## monoclinic lithium metaborate
PBE0 results
a-axis lattice constant: 5.677 Å
lattice parameter b: 4.352 Å
unit-cell edge length c: 6.602 Å
interaxial angle β: 110.67 degrees
expt.: a = 5.853, b = 4.346 Å (monoclinic, infinite BO2 chains, single crystal, P2_1/c setting, single-crystal XRD, on the paper's own axes)